r²SCAN predicts that ScGaAl2O6 (space group R3) has a calculated minimum direct band gap of 5.30 eV.

r²SCAN predicts that Zr2C (space group R-3m) (no spin) has an average volume per atom of 17 Å³/atom.

HSE predicts that YMgPTe (space group Pnma) has a calculated minimum direct band gap of 1.24 eV.

r²SCAN predicts that Na4Ni5O10(2-21) surface (space group P-1) has a surface formation energy of 0.6 J m-2.

r2SCAN+U+rVV10 predicts that KV3Si6O17 (space group Cm) has a maximum magnetic moment on an individual atom of 1.55 μB, a volume magnetization μ_0M of 0.00 T and an E(lowest non-FM order) − E(FM) of -10 meV per magnetic atom.

HSE gives CoF3 (cobaltic fluoride) (space group C2/m) an average volume per atom of 13 Å³/atom. In experiments on CoF3 (R-3c), the volume is 12.09 Å³/atom (diffraction).

r2SCAN+rVV10 gives ZrO(CO3) (zirconium oxycarbonate) (space group P21/c) an average volume per atom of 12 Å³/atom.

r2SCAN+rVV10 predicts that Zn3SnSe5 (space group Pmma) has a magnetic moment per atom of 0.0 μB/atom.

r²SCAN gives Au2RuMoO6 (space group Cmmm) an average volume per atom of 12 Å³/atom.

r²SCAN predicts that Cd3BeCr8S16 (space group P63mc) has a maximum magnetic moment on an individual atom of 2.87 μB, a volume magnetization μ_0M of 0.53 T and an E(lowest non-FM order) − E(FM) of 7 meV per magnetic atom.

r²SCAN predicts that Mo3BN5 (space group Pbam) (remark: the magnetic order is undecided) has a maximum magnetic moment on an individual atom of 0.17 μB, a volume magnetization μ_0M of 0.05 T, a magnitude of the spin polarisation of the Fermi-level density of states of 22 % and an E(lowest non-FM order) − E(FM) of 0.0 meV per magnetic atom.

r²SCAN predicts that Mn3O2S (space group C2/m) has a ΔH_f of -1.6 eV/atom.

r²SCAN predicts that W3Mn3C (space group Fd-3m) has a ΔH_f of 0.0 eV/atom.

G0W0@r2SCAN (with r2SCAN's spin-orbit coupling added) predicts that Bi2ZnTiO6 (space group P312) has a calculated G0W0+SOC direct band gap of 3.48 eV and a calculated difference between the direct and fundamental band gaps (G0W0+SOC) of 0.41 eV.

GGA-PBEsol gives Nb11B2N5(120) surface (space group Pmn21) an E_vac − E_F of 3.8 eV.

r2SCAN+U+rVV10 predicts that Sr3Co2O5Br2 (space group Ccce) has a mass density of 5.22 g/cm3 and an energy above the convex hull of competing phases of 7 meV/atom.